Computed values

formula, symmetry, case, theory, remark, result, observed
HfZrNb2O8, Pmm2, +0.5% equibiaxial strain in (001), PW91, -, energy relative to the unstrained structure 1.032 meV/atom; average in-plane stress (σxx + σyy)/2 (tensile > 0) 2.630 GPa, -
RuCoNi2Si8, Cm, uniaxial [100] strain of +2%, DFT-PBEsol, -, electronic DOS in a window of about ±0.4 eV centered on the Fermi energy 0.276 states/eV per atom; energy relative to the unstrained structure 3.274 meV/atom; σ_uniaxial (tensile > 0) 4.050 GPa, -
In3Cu5O4, C2/m, -, DFT-PBE, -, formation enthalpy -0.44 eV atom⁻¹, -
CaZnC2O6, R-3, -, DFT-PBEsol, -, V/N 10.7 A^3/atom, -
InBSBr4, F-43m, -, DFT-PBEsol, -, formation enthalpy -0.01 eV atom⁻¹, -
Ga4Te3S, P3m1, -1% biaxial strain in the (0001) plane, PBE+D3(BJ), -, strain component in the direction normal to (0001) 0.606 %, -
Mg7SSe6, Imm2, -, DFT-PBEsol, -, mass density 3.132 g/cm³; mean NN distance 2.535 Å; a-axis length 4.169 Å; b 29.21 Å; lattice parameter c 5.887 Å; avg. NN distance at the Mg site (4 neighbors) 2.553 Å, -
Mn8CN, Fm-3m, -, DFT-PBE, doubtful, electronic DOS in a window of about ±0.2 eV centered on the Fermi energy 0.941 states/eV per atom; spin polarization near the Fermi level 52.17 %; max. atomic spin moment ms 3.305 μ_B, -
zinc-blende GaN, F-43m, -, DFT-PBEsol, without LO-TO splitting, highest optical phonon frequency at Γ 537 cm-1, highest zone-centre phonon 552 cm⁻¹
ZrTi2VO8, Cmm2, -, DFT-PBE, -, calculated band-gap energy 0.00 eV, -
TiWAl, P-6m2, -, EAM (force field), without LO-TO splitting, highest optical phonon frequency at Γ 253 cm-1, -
1T-titanium diselenide, -, -, PBE+D3(BJ), -, V/N 20.5 A^3/atom, volume 21.60 Å³/atom (diffraction)